TiVB6 (Cm)
functional: PBEsol
volume: 7.9 Å³/atom

orthorhombic KO2Cl (Cmcm)
functional: r²SCAN
bulk modulus: 24 GPa

monoclinic NbRu3O8 (C2/m), +1% biaxial strain in the (001) plane
functional: SevenNet-l3i5 (machine-learned potential)
energy relative to the unstrained cell: 1.294 meV/atom
mean in-plane stress, positive in tension: 1.901 GPa

CuAu-ordered CuInS2 (P-4m2), +1.6% biaxial strain in the (001) plane, other dimensions held
functional: HSE06
mean distance to the nearest neighbour: 2.402 Å
shortest distance from S to its first shell of neighbours: 2.371 Å
longest distance from S to its first shell of neighbours: 2.498 Å

2H-niobium diselenide, +2% uniaxial strain along [11-20]
functional: r²SCAN+D3(BJ)
volume: 22.5 Å³/atom
measured: unstrained NbSe2 (P63/mmc): volume = 21.44 Å³/atom (diffraction)

rhombohedral LiYbSe2 (R-3m)
functional: r²SCAN
remark: 4f levels left out
hole mass (harmonic mean over directions): 0.681 m_e

tetragonal AlHfTaO6 (P4_2nm)
functional: TM
electron effective mass: 1.01 m_e

15R-ZnS (R3m), +0.75% uniaxial strain along [0001]
functional: HSE06
electron effective mass: 0.20 m_e
measured: unstrained ZnS (phase not stated): electron mass = 0.28 m_e (300 K)

MnBi2AlO6 (R3)
functional: r²SCAN
magnetic moment: 0.40 μB/atom

orthorhombic Mg3TaS4 (Cmmm)
functional: r²SCAN
formation energy: -1.21 eV/atom

hexagonal WRh3 (P6_3/mmc)
functional: r²SCAN
bulk modulus: 313 GPa

tetragonal VHg2 (I4/mmm)
functional: MACE-MPA-0 (machine-learned potential)
formation energy: 0.35 eV/atom

NiPd5C2 (C2)
functional: HSE03
volume: 12.5 Å³/atom

tetragonal NiNbGe2 (P4/nmm), no spin
functional: LDA
remark: doubtful: the average over energy may be far from the value at the Fermi level itself, and can even change the other way
density of states within about 0.4 eV of the Fermi level: 0.606 states/eV per atom

trigonal NiAg4Al5 (P3m1), -1% biaxial strain in the (0001) plane
functional: v2-sregTM
density of states within about 0.2 eV of the Fermi level: 0.371 states/eV per atom

rhombohedral Ca2Ni3Ga (R-3m)
functional: LDA
formation energy: -0.37 eV/atom

rhombohedral VTiCN (R3m)
functional: PBEsol
calculated band gap: 0.00 eV

tetragonal silica (SiO2) (I4_1/amd), +0.5% uniaxial strain along [100]
functional: r²SCAN
calculated band gap: 6.49 eV
measured: unstrained SiO2 (quartz, P3121): band gap = 9.0 eV (approximate)

rhombohedral SbScO3 (R3m)
functional: vdW-DF-cx
calculated band gap: 3.44 eV

trigonal Ni2CuIn2 (P3m1)
functional: HSE06
elastic constant C33: 200.1 GPa
elastic constant C44: 24.15 GPa
Poisson's ratio (Hill average): 0.359
longitudinal speed of sound in a polycrystal: 4.276 km/s
transverse speed of sound in a polycrystal: 2.008 km/s
elastic Debye temperature: 267.0 K

trigonal TiZr2Se3Te3 (P3m1), on the lattice of HfZr2Se3Te3
functional: TM
density of states within about 0.2 eV of the Fermi level: 0.371 states/eV per atom

L10 titanium aluminide, +1% uniaxial strain along [001]
functional: r²SCAN
density of states within about 0.2 eV of the Fermi level: 0.792 states/eV per atom
mean Fermi velocity: 4.103 10⁵ m/s
energy relative to the unstrained cell: 0.777 meV/atom
uniaxial stress, positive in tension: 1.407 GPa

cubic BaSrLiRuO6 (F-43m)
functional: OFR2
calculated band gap: 0.00 eV

Ti2HfMoC4 (C2/m)
functional: HSE06
density of states within about 0.2 eV of the Fermi level: 0.262 states/eV per atom

cubic ScIr2Hf (Fm-3m)
functional: HSE06
calculated band gap: 0.00 eV

monoclinic C12H4Cl4S4 (P2_1/c), at 4 GPa
functional: DD-RSH-CAM
calculated band gap: 4.05 eV

tetragonal Mg4CoSTe4 (I-4)
functional: PET-OMat-S (machine-learned potential)
lowest optical phonon at the zone centre (negative if imaginary): 61.50 cm⁻¹

rhombohedral calcium stannate (CaSnO3) (R-3), -1.5% biaxial strain in the (0001) plane
functional: GLLB-SC
electron effective mass: 0.46 m_e

monoclinic La2Cu2Au3 (C2/m)
functional: r²SCAN
shortest distance from Cu to its first shell of neighbours: 2.720 Å
longest distance from Cu to its first shell of neighbours: 3.484 Å

cubic Nb7Ru (Im-3m), +1.5% uniaxial strain along [001]
functional: r²SCAN+SOC
calculated band gap: 0.00 eV

rhombohedral Hf2NbMn3 (R-3m)
functional: LDA
density of states within about 0.2 eV of the Fermi level: 1.023 states/eV per atom
spin polarisation near the Fermi level: 27.05 %
largest spin moment on one atom: 0.896 μB

hcp Fe (P63/mmc)
functional: r²SCAN+rVV10
density of states within about 0.2 eV of the Fermi level: 1.125 states/eV per atom
mean Fermi velocity: 3.794 10⁵ m/s